Simulation summary

1. Cs2AgI3 (space group Pnma): r2SCAN+rVV10 volume 45.2 A^3/atom [measured: volume 45.63 Å³/atom (diffraction)]
2. GaGe₇Sc₃TeZr₆ (space group Pmmn, #59): a learned potential, on a structure that the potential relaxed and DFT didn't MLIP-relaxed volume (no DFT relaxation) 19.26 A^3/atom, energy of formation ΔE_f from a machine-learned interatomic potential at the geometry optimized with that potential rather than DFT -0.889 eV per atom, energy relative to competing phases from a machine-learning potential, on a geometry optimized with the potential but not with DFT 32 meV per atom
3. Ba₂CaH₆ (space group Fm3̄m, #225): HISS HISS-predicted energy gap 3.70 eV, calculated difference between the lowest direct and fundamental band gaps (E_dir − E_g) in HISS 0.06 eV
4. AlAs₃BeSi (space group C2, #5): r2SCAN meta-GGA net magnetic moment μ 0.00 μB/atom
5. Ag₂MgPbS₄ (space group I4̄, #82): r2SCAN+rVV10 density 4.92 g cm⁻³, decomposition energy ΔE_d (compound minus competing phases) 130 meV per atom, E_coh per atom 3.46 eV per atom
6. Zn4O(SeO4)3 (space group F-43c): HSE06 hybrid DFT enthalpy of formation -1.02 eV per atom
7. NiAs-type MgSe (space group P63/mmc), (11-24) surface: r2SCAN+rVV10 VBM depth below vacuum 5.48 eV
8. O₄₀PaTa₈V₇ (space group Cm, #8): r2SCANh density 4.89 g cm⁻³, decomposition energy ΔE_d (compound minus competing phases) 50 meV per atom
9. Co₂ScSi₂Ti (space group P2₁/c, #14), (011) surface: RPBE RPBE adsorption energy of N -1.08 eV
10. CuSb₃Ti₅ (space group P6₃/mcm, #193): DFT (PBEsol) density 7.23 g cm⁻³, decomposition energy ΔE_d (compound minus competing phases) -45 meV per atom, D(E_F) 0.58 per eV per atom
11. Si₂TaZr₂ (space group P4/mbm, #127): r2SCAN meta-GGA net magnetic moment μ 0.00 μB/atom
12. Hf₃N₂Ti (space group Amm2, #38): r2SCAN meta-GGA net magnetic moment μ 0.00 μB/atom
13. Tc3Ge (space group P63/mmc), (10-10) surface: r2SCAN meta-GGA work function φ 4.59 eV
14. CaCdF₆Hg (space group P6̄, #174): DD-RSH-CAM with spin-orbit coupling calculated energy by which the lowest direct gap exceeds the band gap with the DD-RSH-CAM functional 0.28 eV
15. aeschynite-type CrO₆WY: HSE06 hybrid DFT calculated bandgap 3.55 eV
16. Bi₃S₆Sb (space group Cm, #8): r2SCAN+rVV10 enthalpy of formation -0.37 eV per atom
17. Ba₂H₂MgSe₂ (space group I4/mmm, #139), K_Ba defect: the study of a defect (r2SCAN, against HSE06's band edges) dopant E_form (mid-gap Fermi level) 1.01 eV
18. As₄CdGeIn₂ (space group I4̄2m, #121): r2SCAN+rVV10 enthalpy of formation -0.24 eV per atom
19. Hf₉PbPdZn₃ (space group P4mm, #99): r2SCAN+rVV10 volume 19.8 A^3/atom
20. As₃₂BGaMg₁₅Si₁₅ (space group P1, #1), (101) surface: r2SCAN meta-GGA (remark: may be polar) surface energy γ 0.73 J/m2
21. lead(II) oxide (space group Ibam, #72): r2SCAN+rVV10 enthalpy of formation -1.26 eV per atom [measured: PbO (P4/nmm): formation enthalpy -219.2 kJ/mol (red form)]
22. Al₃Y₂Zn (space group Fmmm, #69), (111) surface: r2SCAN meta-GGA work function φ 3.79 eV
23. CuNiO₁₁Te₂W₄ (space group I4̄m2, #119): r2SCAN meta-GGA (remark: the magnetic order is undecided) net magnetic moment μ 0.01 μB/atom
24. Br₄MgS₂ (space group P2₁2₁2, #18): r2SCAN+rVV10 density 3.14 g cm⁻³, E_coh per atom 2.66 eV per atom